{"compound": "orthorhombic MgCdHgO3", "space_group": "Cmc21, no. 36", "method": "PET-OMat-S (machine-learned potential)", "modulus of rigidity (Hill average) [GPa]": 20.92, "E_Hill [GPa]": 58.34, "Poisson's ratio (Hill)": 0.395, "isotropic aggregate VP [km s⁻¹]": 4.216, "S-wave velocity of the polycrystalline material [km s⁻¹]": 1.758, "elastic-constant Debye temperature TD [K]": 236.2}
{"compound": "rhombohedral AlTaO4", "space_group": "R-3m, no. 166", "method": "PBE", "computed bandgap energy [eV]": 1.8}
{"compound": "Ca2Pb3Sn3", "space_group": "P-4m2", "method": "PET-MAD-S 1.6 (machine-learned potential)", "enthalpy of formation [eV/atom]": -0.4}
{"compound": "trigonal Mn2BiCl", "space_group": "P3m1, no. 156", "system": "at 1.5 gigapascals", "method": "PBEsol+U", "net spin moment [Bohr magnetons per atom]": 0.0}
{"compound": "rock-salt LaS", "space_group": "Fm-3m", "experiment": "bulk modulus 89 GPa (powder, synchrotron X-ray diffraction in a diamond anvil cell)", "method": "PW91", "bulk modulus [GPa]": 80}
{"compound": "Tl4Ga4SSe7", "space_group": "P3m1", "method": "r²SCAN+D3(BJ)", "enthalpy of formation [eV/atom]": -0.4}
{"compound": "fcc Fe", "space_group": "Fm-3m", "experiment": "Fe (fcc, Fm-3m): saturation moment per atom 2.5 μB (film, metastable fcc, epitaxial, high-spin, lattice constant 3.65 A)", "method": "PBE", "remark": "not the ground state", "net spin moment [Bohr magnetons per atom]": 1.0}
{"compound": "orthorhombic CoNiCuAl3", "space_group": "Amm2, no. 38", "method": "r2SCAN", "d_max from Ni to its first coordination shell [angstrom]": 2.504}